First-principles data

At the HSE06, with r²SCAN's spin-orbit correction level, orthorhombic GeSeS in #24 (wavelength: 980, thickness: 1500, diameter: 30, bias: 3, gap: HSE06, bands: hse06) shows a calculated bandgap of the photodiode absorber of 2.68 eV.

According to HSE06, rhombohedral Sr₂CuO₂Br in #166 has a HSE06 maximum zone-center phonon frequency without the non-analytical term correction of 636 1/cm, a HSE06-calculated scattering efficiency S of the strongest Raman band above 50 cm⁻¹ of 54.7 10⁻⁹ per cm and steradian, a total Raman scattering efficiency above 50 cm⁻¹ (HSE06, LO modes excluded) of 67.9 10⁻⁹ per cm and steradian, an integrated intensity of the strongest Raman mode normalized to the total spectral area, calculated with HSE06 of 81 % and a frequency of the highest-intensity Raman-active mode at the HSE06 level of 306 1/cm.

According to Boltzmann equation in the hybrid HSE06, trigonal ordered Mg₀.₁₂₅Zn₀.₈₇₅O in #156 has a ratio of κ_L along the most conductive direction to that along the least conductive at room temperature (Boltzmann transport, HSE06) of 1.12, a phonon thermal conductivity κ_ph in the direction where it is lowest, from the Boltzmann equation with HSE06 at room temperature of 33.26 W/m-K, a mean ratio of phonon linewidth to phonon frequency at room temperature from the Boltzmann equation with HSE06 force constants of 0.90 % and an orientation-averaged phonon thermal conductivity at room temperature calculated with the HSE06 hybrid functional of 34.6 W/m-K.

At the HSE06 level, orthorhombic RbF·H₂O in #62 shows a calculated energy band gap of 7.60 eV.

At the r²SCAN+rVV10 level, tetragonal VBO₄ in #82 shows an atomic volume of 13.2 Å³ per atom.

According to the Boltzmann equation for a metal (on r²SCAN's electron-phonon coupling, with PBEsol's spin-orbit correction), cubic Sc₄Ir₇Si₆ in #229 has an electron mean free path λ at room temperature (r2SCAN, with any SOC correction) of 4.4 nm, a phonon-limited electrical resistivity at room temperature of 61.86 μΩ·cm, an electrical resistivity of a square nanowire 8 nm wide at room temperature (r2SCAN, with any SOC correction) of 84.9 μΩ·cm, a r2SCAN Drude scattering time τ of electrons at room temperature, including any SOC correction of 13.0 fs, a maximum-to-minimum directional resistivity ratio from r2SCAN with any spin-orbit coupling correction of 1.00 and a r2SCAN electron-phonon resistivity at room temperature in the lowest-resistivity direction, including any SOC correction of 61.86 μΩ·cm.

According to r2SCAN, rhombohedral LiGe₃SbTe₅ in #160 has a phonon thermal conductivity κ_ph in the direction where it is highest, from the Boltzmann equation with r2SCAN at room temperature of 1.11 W/m-K.

According to r2SCAN, triclinic Na₃NiO₃ in #2 has a phonon MFP at 50% of cumulative κ_L at room temperature from the Boltzmann transport equation with r2SCAN of 14.3 nm and a relative weight of four-phonon processes in the scattering of heat-conducting phonons at room temperature (r2SCAN Boltzmann transport) of 11.9 %.

At the r²SCAN+U, with HSE06's ε∞ level, monoclinic Ag₂NiMnO₄ in #13 shows a highest Γ-point phonon frequency including LO–TO splitting of 685 1/cm and a maximum refractive index n over all polarization directions of 2.70.

At the r2SCAN level, the monoclinic Hf₂CuSi₂ (001) surface in #12 shows a work function φ of 4.81 eV.

According to HSE06, Sc3InS6 in I41/amd has a calculated energy band gap of 1.83 eV.

According to r2SCAN, orthorhombic HfNiGe in #62 has a modulus of rigidity (G) of 94 GPa and an elastic modulus of 240 GPa.

According to r²SCAN+DMFT at 600 K with no U on the anions, tetragonal Ti₄O₅ in #87 has a conductivity spectral weight from 0 to 0.5 eV in DMFT, normalised to its band-theory value of 83 %, a DMFT luminous transmittance of a 10 nm thick metallic film of 60 %, a flat-surface solar absorptivity calculated by DMFT of 27.8 %, an α(5000 nm) from DMFT of 37.9 per μm, a 5000 nm optical reflectivity within DMFT of 88 % and an E_g from paramagnetic DMFT optics of 0.0 eV.

According to r²SCAN+U, columbite-(Fe) (FeNb₂O₆) has a crystal density of 5.39 g/cc and an E_compound − E_competing phases of -56 meV/atom.

According to r²SCAN+D4, BiTe in P-3m1 has an atomic volume of 35.3 Å³ per atom. In the lab, it shows a volume of 33.89 Å³/atom (diffraction).

According to HSE06, α-PbBiVO₅ has a total magnetic moment per atom of 0.00 μ_B/atom.

At the r2SCAN level, tetragonal SrCu₄Si₃ in #123 shows a total magnetic moment per atom of 0.00 μ_B/atom.

According to HSE06, monoclinic ZnBeSi₂N₄ in #4 has an atomic volume of 9.3 Å³ per atom.

At the r2SCAN level, cubic AgZn₇ in #225 shows an enthalpy of formation of 0.03 eV/atom.

According to r²SCAN+rVV10, tetragonal In₅Se₈ in #111 has a crystal density of 5.21 g/cc, an E_compound − E_competing phases of 76 meV/atom, a crystal binding energy relative to isolated atoms of 3.25 eV/atom and a total DOS at the Fermi energy of 0.20 per eV per atom.

At the HSE06 level, Li3BiS3 in P-31m shows a calculated energy band gap of 2.75 eV.

At the HSE06 level, matlockite-type GdOCl shows a calculated E_g (direct) of 6.15 eV.

At the r²SCAN+U level, triclinic NaMn(CO₃)₂ in #2 shows an incompressibility of 67 GPa.

At the DD-r²SCANH with spin-orbit coupling level, monoclinic HgCd₂S₃ in #9 shows a calculated energy band gap of 1.79 eV.